Calculated properties

Within HSE06+BSE, urea (CH4N2O) in P-421m is found to have a lowest direct exciton binding energy of 2.402 eV, an E_opt (first bright exciton) of 5.433 eV and a n_BSE(589 nm) of 1.656. In experiments on it, the refractive index is 1.484 (at 589 nm, in the basal plane, mineralogical optical data).

ordered SnS0.25Se0.5Te0.25 in P2/m (at 1.5 GPa) was studied in PET-OMAD-S (machine-learned potential), where its atomic volume equals 26.1 Å³ per atom.

the strontium manganese iron oxide Sr3MnFeO7 in I4mm was studied in HSE06, where its calculated E_g equals 0.00 eV.

palladium(II) selenide (PdSe) in R-3m was studied in HSE06 (remark: doubtful: it includes the strain energy of another functional's geometry), where its ΔE_f equals -0.26 eV/atom.

In2Sn3S3Te3 in R3m (fixed In2Ge3S3Te3 cell) was studied in HSE06, where its calculated E_g equals 0.00 eV.

Within PBEsol, Mg6TeSe5 in C2/m (remark: without LO-TO splitting) is found to have an ω_max(Γ) of 326 1/cm.

SrNbPO2 in P4/mmm was studied in r²SCAN, where its DOS within ~0.2 eV of E_F equals 0.078 states/eV per atom.

Pd4Cu5 in Immm was studied in r²SCAN (remark: without LO-TO splitting), where its ω_max(Γ) equals 240 1/cm.

Sc2RuNi intermetallic in P4/mmm was studied in LDA, where its atomic volume equals 15.1 Å³ per atom.

Within HSE06+D3, naphthalene (C10H8) is found to have a min. H–1NN distance of 1.083 Å and a maximum first-shell bond length around hydrogen of 1.084 Å.

the cesium indium fluoride Cs2InF5 in P4/mmm (biaxial ε_∥ = +1.5%, (001) plane) was studied in r²SCAN, where its calculated E_g equals 5.87 eV.

Ag2CuSn2 intermetallic in I4mm was studied in r²SCAN, where its DOS within ~0.2 eV of E_F equals 0.324 states/eV per atom.

Ta7Ni intermetallic in I4/mmm (at 1.5 GPa) was studied in r²SCAN, where its atomic volume equals 17.0 Å³ per atom.

Zn3Mn3Se2Te4 in P3m1 was studied in r²SCAN (remark: doubtful: it includes the strain energy of another functional's geometry), where its ΔE_f equals -0.60 eV/atom.

RhPt2Cu4Ni intermetallic in I4/mmm (biaxial ε_∥ = -1.5%, (001) plane) was studied in HSE06, where its DOS within ~0.2 eV of E_F equals 0.616 states/eV per atom, its total energy per atom referenced to zero strain equals 3.123 meV per atom and its avg. in-plane stress (+ = tension) equals -2.647 GPa.

Hf4MnCu intermetallic in P4/mmm was studied in PET-OMat-S (machine-learned potential), where its C44 equals 40.09 GPa, its Poisson's ratio (Hill) equals 0.342, its longitudinal wave velocity of the polycrystalline aggregate equals 3.755 km/s, its transverse wave speed c_T in a polycrystalline solid equals 1.842 km/s and its elastic-constant Debye temperature T_D equals 233.8 K.

TiSiSe in P4/nmm was studied in r²SCAN (remark: doubtful: it relaxed to a cell whose proportions differ from the given one's by over 8%), where its polycrystalline shear modulus in the Voigt-Reuss-Hill approximation equals 48.88 GPa, its E_VRH equals 113.9 GPa, its C11 equals 247.1 GPa, its C12 equals 64.04 GPa, its C13 equals 31.52 GPa and its C33 equals 27.37 GPa.

Within LAK, NbPt5Pd2 intermetallic in I4/mmm is found to have a DOS within ~0.2 eV of E_F of 0.879 states/eV per atom.

Within r²SCAN, ordered Hf0.5Zr1.5NiGeSi in Cm (biaxial ε_∥ = -1.5%, (010) plane) is found to have a unit cell dimension a of 9.682 Å, a b lattice parameter of 3.955 Å, a c-axis lattice parameter of 9.452 Å, a volumetric mass density of 8.015 g cm⁻³, an average nearest-neighbour interatomic distance of 2.477 Å and a min. Hf–1NN distance of 2.736 Å.

Pt4Al in I4/m was studied in HSE06 (remark: doubtful: it includes the strain energy of another functional's geometry), where its ΔE_f equals -0.57 eV/atom.

Within r2SCAN+D3(BJ), C10H10Cl2HgN6O2 in P-1 (at 1.5 GPa) is found to have an atomic volume of 10.0 Å³ per atom. As measured, C10H10Cl2HgN6O2 (P-1) at ambient pressure has a volume of 11.54 Å³/atom (298 K, diffraction).

PtIn4 intermetallic in Im-3m was studied in MS-B86bl (remark: doubtful), where its DOS within ~0.2 eV of E_F equals 0.526 states/eV per atom.

Within PBEsol, TiPt2Al4 intermetallic in R-3m is found to have a DOS within ~0.2 eV of E_F of 0.579 states/eV per atom, a spin polarization near E_F of 54.24 % and a largest local spin magnetic moment μ_spin of 0.483 μ_B.

Within BEEF-vdW, SnCd4Se4Te in R3m (+2.4% (0001) biaxial strain, out-of-plane dimension fixed) is found to have a DOS within ~0.2 eV of E_F of 0.141 states/eV per atom.